DFT results

At the DFT (PBE) level, O6Se2Ti in P2_1/c ((100) plane strained biaxially by -3%) shows a cell volume per atom of 14.4 Å³ per atom. When unstrained O6Se2Ti (P21/c) is measured, the volume is 13.75 Å³/atom (diffraction).
At the DFT (r2SCAN) level, tetragonal BaO3Ti ((100) plane strained biaxially by +1%) shows an energy difference ΔE with respect to the unstrained lattice of 1.766 meV/atom and a mean in-plane stress σ∥ (positive = tensile) of 2.106 GPa.
At the DFT (PBEsol) level, MnFe5 in P2/m (+1% biaxial strain in the (010) plane) shows a cell volume per atom of 10.9 Å³ per atom.
At the DFT (PBE) level, GePd2Si in P2_1 (uniaxial strain ε = -3% along [010]) shows a cell volume per atom of 15.9 Å³ per atom.
According to PET-OMAD-S (machine-learned potential), Co2O4PtSn in C2/m has a G_VRH of 91.87 GPa and an isotropic Young's modulus in the Voigt–Reuss–Hill (VRH) scheme of 240.0 GPa.
According to WC, BiO2 in I4_1/amd (remark: doubtful: it includes the strain energy of another functional's geometry) has an energy relative to the fluorite phase of -43.12 meV/atom.
At the SevenNet-0 (machine-learned potential) level, Cs2F6FeTl in Fm-3m (shear strain of +1.12% between the [110] and [001] directions) shows an energy difference ΔE with respect to the unstrained lattice of 0.070 meV/atom and a shear stress σs of 0.097 GPa.
According to r²SCAN+D3(BJ), InAlNSb in P3m1 (remark: doubtful) has an avg. Fermi velocity vF of 5.192 10⁵ m/s.
According to DFT (PBE), InAlN2 in P3m1 (at 6 GPa) (remark: doubtful) has an average electronic part of the relative permittivity of 6.260.
According to PET-OMat-S+D3(BJ) (machine-learned potential), Sb6SeTe8 in Cm (remark: without LO-TO splitting) has a highest phonon wavenumber at q = 0 (without LO–TO splitting) of 163 cm⁻¹.
At the DFT-LDA level, FeRu in Cmmm (remark: doubtful: it includes the strain energy of another functional's geometry) shows a ΔHf of 0.40 eV/atom.
At the MACE-MPA-0+D3(BJ) (machine-learned potential) level, GeO4Ti in P312 shows a ΔHf of -2.41 eV/atom.